## wurtzite GaN (P63mc), +0.5% uniaxial strain along [11-20]
PBE results
electron effective mass: 0.15 mₑ
expt.: unstrained GaN (P63mc): electron mass 0.22 m_e (300 K, experimental literature value)

## PbSi2C3 (Imm2), +2.4% uniaxial strain along [010]
mBJ results
electron effective mass: 0.32 mₑ

## Li2SnTeO6 (R3)
revTPSS results
electron effective mass: 0.44 mₑ

## MgCd3Zn2S6 (P3m1)
PBEsol results
electron effective mass: 0.16 mₑ

## Ga3AlAs4 (P3m1), at 4 GPa
PBE results
electron effective mass: 0.06 mₑ

## Sn3GeO8 (Pmmm)
PBE results
electron effective mass: 0.16 mₑ

## TiWO5 (I4mm)
PBEsol results
remark: doubtful
electron effective mass: 0.37 mₑ

## LuInGa2O6 (R3)
PBEsol results
electron effective mass: 0.24 mₑ

## ZrGeO4 (I-4m2)
LDA results
electron effective mass: 0.60 mₑ

## Cd4S3Se (P3m1), -1.5% biaxial strain in the (0001) plane
optB88-vdW results
electron effective mass: 0.09 mₑ

## demicheleite-(Br) (BiSBr), +2.4% uniaxial strain along [010]
PBE+D3(BJ) results
electron effective mass: 0.39 mₑ

## HfZrSe4, freestanding sheet, +1% uniaxial strain along a shortest lattice vector
LDA results
remark: doubtful: the gap is so narrow that the bands may be inverted
electron effective mass: 0.28 mₑ